AlGaIn₃N₅ (R3m) by mBJ -> direction-averaged hole mass m<sub>h</sub> (harmonic mean) 0.464 mₑ
PdSe2 (Pa-3), +1.6% biaxial strain in the (111) plane by PBE -> V/N 20.8 A^3/atom; vs experiment: unstrained PdSe2 (Pbca): volume 21.20 Å³/atom (diffraction)
AsBiGa<sub>2</sub> (P-4m2, No. 115), (110) plane strained biaxially by -1.5% by PBE -> strain energy E<sub>s</sub> 2.916 meV per atom, mean in-plane stress σ<sub>∥</sub> (positive = tensile) -1.070 GPa
CuO<sub>3</sub>Ta (Cmcm, No. 63) by PBEsol -> V/N 14.9 A^3/atom
Ga3Al2P3Sb2 (R3m) by PET-OMat-S (machine-learned potential) (remark: without LO-TO splitting) -> maximum zone-center phonon frequency (no LO-TO splitting) 405 cm^-1
AuCuHf<sub>2</sub>Zr<sub>2</sub> (C2/m, No. 12), (010) plane strained biaxially by -1.5% by PBEsol -> unit-cell parameter a 11.51 Å, unit-cell parameter b 3.258 Å, cell length c 6.325 Å, density ρ 11.64 g/cm3, average nearest-neighbor distance ⟨d<sub>NN</sub>⟩ 2.852 Å, minimum first-shell coordination distance d<sub>min</sub> of Zr 2.835 Å
Al2AsSb (R3m), +0.8% biaxial strain in the (10-10) plane by PBE0@PBE -> calculated bandgap 1.61 eV
β-Ge<sub>3</sub>N<sub>4</sub>, (0001) plane strained biaxially by -4.5% by PBEsol -> unit-cell parameter a 7.729 Å, cell length c 3.185 Å, density ρ 5.521 g/cm3, average nearest-neighbor distance ⟨d<sub>NN</sub>⟩ 1.807 Å, minimum first-shell coordination distance d<sub>min</sub> of Ge 1.796 Å, longest Ge bond length in the first coordination shell 1.832 Å; vs experiment: unstrained Ge3N4 (P63/m): a = 8.038, c = 3.074 Å (powder); unstrained Ge3N4 (phase not stated): density 5.25 g/cm³ (300 K)
rocksalt BaO by PBEsol -> ν<sub>VRH</sub> 0.289, aggregate compressional wave velocity V<sub>P</sub> 4.618 km/s, polycrystalline transverse sound velocity 2.515 km/s, Debye temperature from elastic constants 303.1 K; vs experiment: Poisson's ratio 0.297 (rock salt, 298 K, adiabatic, Hill average of single-crystal constants, ultrasonic pulse), longitudinal speed of sound 4.528 km/s (rock salt, 296 K, adiabatic, Hill average of single-crystal constants, ultrasonic pulse), transverse speed of sound 2.43 km/s (rock salt, polycrystal), Debye temperature 297 K (rock salt, 296 K, from elastic constants, Hill average of single-crystal constants)
GaN<sub>3</sub>ScY (P3m1, No. 156) by PBEsol -> elastic modulus C<sub>13</sub> 100.2 GPa, elastic modulus C<sub>33</sub> 378.5 GPa, elastic modulus C<sub>44</sub> 80.00 GPa, ν<sub>VRH</sub> 0.317, aggregate compressional wave velocity V<sub>P</sub> 7.187 km/s, polycrystalline transverse sound velocity 3.718 km/s
IrMoO<sub>5</sub> (Amm2, No. 38), (001) plane strained biaxially by -0.8% by PBE (remark: doubtful) -> DOS near E<sub>F</sub> (about ±0.2 eV) 0.256 states/eV per atom
In3GaSe3S (P3m1), at 2 GPa by PBEsol+D3 -> direction-averaged hole mass m<sub>h</sub> (harmonic mean) 0.131 mₑ
CrO<sub>3</sub> (Ama2, No. 40), (010) plane strained biaxially by -0.8% by LDA -> V/N 12.6 A^3/atom; vs experiment: unstrained CrO3 (Ama2): volume 14.71 Å³/atom (diffraction)
ReCl6 (R-3), -2% uniaxial strain along [0001] by r2SCAN+rVV10 -> mean transverse normal strain 0.406 %
O<sub>2</sub>Ti (anatase), at 12 GPa by PBEsol -> calculated bandgap 1.90 eV; vs experiment: O2Ti (anatase, I41/amd) at ambient pressure: band gap 3.29 eV
NbO<sub>8</sub>TiV<sub>2</sub> (Pm, No. 6) by r2SCAN -> V/N 10.7 A^3/atom